{"compound": "HfPt3Si4 (hafnium platinum silicide)", "space_group": "Pm, #6", "system": "+1.6% uniaxial strain along [100]", "method": "PBE", "atomic volume [Å^3/atom]": 16.4}
{"compound": "TiNb4CN4", "space_group": "C2/m, #12", "system": "+2% uniaxial strain along [100]", "method": "LDA", "atomic volume [Å^3/atom]": 10.4}
{"compound": "Ag2H2OS", "space_group": "Pm, #6", "method": "PBE", "atomic volume [Å^3/atom]": 15.5}
{"compound": "InGaSSe", "space_group": "Pm, #6", "method": "PBE+D3(BJ)", "atomic volume [Å^3/atom]": 25.3}
{"compound": "rock-salt TaC", "experiment": "volume 11.04 Å³/atom (diffraction)", "method": "LDA", "atomic volume [Å^3/atom]": 10.8}
{"compound": "Fe3Au3O8 (iron gold oxide)", "space_group": "R32, #155", "system": "-2% biaxial strain in the (0001) plane", "method": "CHGNet 0.3.0 (machine-learned potential)", "atomic volume [Å^3/atom]": 13.1}
{"compound": "HfTiO4 (hafnium titanium oxide)", "space_group": "Pmn21, #31", "system": "-3% uniaxial strain along [010]", "method": "CHGNet 0.3.0 (machine-learned potential)", "atomic volume [Å^3/atom]": 17.5}
{"compound": "HfSn2 intermetallic", "space_group": "P6222, #180", "method": "PBE", "atomic volume [Å^3/atom]": 22.7}
{"compound": "tetragonal TlInSe2", "experiment": "volume 27.77 Å³/atom (diffraction)", "method": "PET-OMAD-S (machine-learned potential)", "atomic volume [Å^3/atom]": 27.1}
{"compound": "TaNiGe2 (tantalum nickel germanide)", "space_group": "I4/mmm, #139", "method": "SCAN", "atomic volume [Å^3/atom]": 14.5}
{"compound": "YBiCr2O6 (yttrium bismuth chromium oxide)", "space_group": "R3, #146", "method": "PET-OMat-S (machine-learned potential)", "atomic volume [Å^3/atom]": 12.9}
{"compound": "CdAgPO4", "space_group": "Cmcm", "method": "PBEsol", "atomic volume [Å^3/atom]": 12.4}
{"compound": "In2GaAl3N6 (indium gallium aluminum nitride)", "space_group": "Cm, #8", "system": "+1.6% uniaxial strain along [010]", "method": "MACE-MPA-0 (machine-learned potential)", "atomic volume [Å^3/atom]": 12.5}
{"compound": "RuVO4 (ruthenium vanadium oxide)", "space_group": "P21/c, #14", "system": "+2% biaxial strain in the (001) plane", "method": "PET-OMAD-S (machine-learned potential)", "atomic volume [Å^3/atom]": 9.3}
{"compound": "PbGe3 (lead germanide)", "space_group": "P3m1, #156", "method": "LAK", "atomic volume [Å^3/atom]": 29.2}
{"compound": "Hg7ZnSe3Te5", "space_group": "R3m", "system": "+1.5% biaxial strain in the (0001) plane", "method": "Stillinger-Weber (force field)", "atomic volume [Å^3/atom]": 31.3}
{"compound": "orthorhombic La2TiO5", "system": "+2% biaxial strain in the (010) plane", "experiment": "unstrained La2TiO5 (Pnma): volume 15.32 Å³/atom (diffraction)", "method": "r2SCAN", "atomic volume [Å^3/atom]": 15.8}
{"compound": "Cd2NF", "space_group": "R-3m, #166", "system": "+1% uniaxial strain along [0001]", "method": "RPBE", "atomic volume [Å^3/atom]": 16.0}
{"compound": "Li8PbO6 (lithium lead oxide)", "space_group": "R-3, #148", "experiment": "volume 9.24 Å³/atom (diffraction)", "method": "LDA", "atomic volume [Å^3/atom]": 9.1}
{"compound": "cubic BaTiO3", "system": "-0.8% biaxial strain in the (001) plane", "experiment": "unstrained BaTiO3 (Pm-3m): volume 13.14 Å³/atom (298 K, diffraction)", "method": "LDA", "atomic volume [Å^3/atom]": 12.2}
{"compound": "As2Se3", "space_group": "C2/m", "system": "+4.5% biaxial strain in the (100) plane", "experiment": "unstrained As2Se3 (C2/m): volume 23.13 Å³/atom (diffraction)", "method": "PBE+D3(BJ)", "atomic volume [Å^3/atom]": 24.4}
{"compound": "MnZnS2 (manganese zinc sulfide)", "space_group": "Cm, #8", "system": "+1.5% biaxial strain in the (001) plane", "method": "PBEsol", "atomic volume [Å^3/atom]": 19.9}
{"compound": "Cd2ZnSe3 (cadmium zinc selenide)", "space_group": "Imm2, #44", "method": "PBEsol", "atomic volume [Å^3/atom]": 26.1}
{"compound": "GeSiO4", "space_group": "P2", "system": "-1% uniaxial strain along [001]", "method": "PBEsol", "atomic volume [Å^3/atom]": 13.1}
{"compound": "In2PAs", "space_group": "P3m1, #156", "method": "PET-OMat-S+D3(BJ) (machine-learned potential)", "atomic volume [Å^3/atom]": 27.0}
{"compound": "B11 TiAg", "space_group": "P4/nmm, #129", "system": "-0.8% biaxial strain in the (110) plane", "experiment": "unstrained TiAg (P4/mmm): volume 17.17 Å³/atom (diffraction)", "method": "MACE-MPA-0 (machine-learned potential)", "atomic volume [Å^3/atom]": 17.5}
{"compound": "face-centered cubic Pb", "experiment": "volume 30.33 Å³/atom (diffraction)", "method": "r2SCAN", "atomic volume [Å^3/atom]": 31.1}
{"compound": "CsKWF6 (cesium potassium tungsten fluoride)", "space_group": "F-43m, #216", "method": "CHGNet 0.3.0 (machine-learned potential)", "atomic volume [Å^3/atom]": 20.8}
{"compound": "GeSi2", "space_group": "Imm2", "system": "at 0.5 GPa", "method": "GFN1-xTB (tight binding)", "atomic volume [Å^3/atom]": 22.6}
{"compound": "hexagonal-diamond Ge", "system": "+3% uniaxial strain along [11-20]", "experiment": "unstrained Ge (Fd-3m): volume 22.63 Å³/atom (diffraction)", "method": "r2SCAN", "atomic volume [Å^3/atom]": 23.3}
{"compound": "AgAu4Pd intermetallic", "space_group": "P-6m2, #187", "system": "at 3 GPa", "method": "PET-MAD-S 1.6 (machine-learned potential)", "atomic volume [Å^3/atom]": 17.1}
{"compound": "Mo5B6", "space_group": "Cmmm", "system": "+2% biaxial strain in the (010) plane", "method": "PET-OMat-S (machine-learned potential)", "atomic volume [Å^3/atom]": 10.2}